We ran r²SCAN+rVV10 on C7H9Cl4Hg2NO (-1 1 1) (P-1) (H-terminated, with H and H beneath) and found that its outward displacement of the outermost H atoms relative to the slab centre is -0.09 Å.
We ran r²SCAN with HSE06 band edges on rutile HfO2 (P42/mnm) (remark: only lower bounds) and found that its p-type pinning level above the valence band edge is 0.84 eV and its n-type doping limit below the CBM is 0.06 eV.
We ran r²SCAN on the chromium telluride Cr2Te3 (P-31c) and found that its net spin moment is 1.21 μB per atom. Measurements on it find a net moment of 0.8 μB/atom (from magnetisation measurements).
When a (5 1 0)-oriented surface of copper titanium oxide CuTi2O5 (C2/c) (terminated by 2 O (out of Ti2O4), with O, Ti2O (out of Ti2O4) and Ti2O4 beneath, from the bulk band edges) is calculated with HSE, the electron affinity χ is 4.59 eV.
We ran r²SCAN+rVV10 with HSE06 band edges on a vacant C site in C12H12CdCl2N2O2 (P-1) (chemical potentials from equilibrium with the compound's decomposition products, position 2i, (x, y, z) = (0.41, 0.83, 0.52)) and found that its charge-state +1 formation energy (E_F at the VB maximum) is 0.62 eV, its charge-state 0 formation energy (E_F at the VB maximum) is 0.90 eV, its charge-state -1 formation energy (E_F at the VB maximum) is 4.73 eV and its charge-state -2 formation energy (E_F at the VB maximum) is 8.86 eV.
When a (2-1-14)-oriented surface of manganese indium gallium fluoride MnInGaF6 (P312) (F-terminated, with MnInGaF4 beneath) is calculated with r²SCAN+U, the mean in-plane tensile surface stress is 0.1 N/m.
We ran r²SCAN on the (10-10) surface of hexagonal MnNiGe (P63/mmc) (ending in NiGe over 2 Mn) and found that its surface energy γ is 1.76 J m-2.
When an O-for-F substitution in KAsF6 (R-3m) (at the allowed chemical potentials that minimize its formation energy) is calculated with r²SCAN with HSE06 band edges, the E_form (E_F at midgap) is 1.88 eV.